DFT results

DFT-LDA gives Ni2CuIn in P4/mmm, no. 123 a volume of 12.3 Å³ per atom. GGA-PBEsol gives La2SnSe4 in C2/m, no. 12 a volume of 31.5 Å³ per atom. GGA-PBEsol gives Cd5SSe3Te in R3m, no. 160 (+2.4% uniaxial strain along [11-20]) a volume of 28.7 Å³ per atom. r2SCAN meta-GGA predicts that CaLaPtCu in P3m1, no. 156 has a volume of 25.2 Å³ per atom. rVV10 predicts that SiSe in P-1, no. 2 has a volume of 26.4 Å³ per atom. PET-OMat-S (machine-learned potential) gives NaSbSe3 in C2/m a volume of 31.3 Å³ per atom. r2SCAN-L predicts that MnCo2Al in Fm-3m (-0.8% biaxial strain in the (001) plane) has a volume of 11.3 Å³ per atom. r2SCAN+D3(BJ) gives rhombohedral BaBiO3 (-0.8% uniaxial strain along [0001]) a volume of 16.4 Å³ per atom. Measurements on unstrained BaBiO3 (R-3) find a volume of 16.58 Å³/atom (diffraction). AM05 gives LaZr3 in P4/mmm, no. 123 a volume of 24.6 Å³ per atom. PBEsol+D3 predicts that chalcopyrite CuInTe2 (-1% biaxial strain in the (110) plane) has a volume of 28.2 Å³ per atom. When unstrained CuInTe2 (I-42d) is measured, the volume is 29.33 Å³/atom (diffraction). HSE06 hybrid DFT predicts that Tl2PBi in I-42d, no. 122 has a volume of 33.4 Å³ per atom. GGA-PBEsol gives CdZn5S4Te2 in Cm, no. 8 a volume of 22.8 Å³ per atom.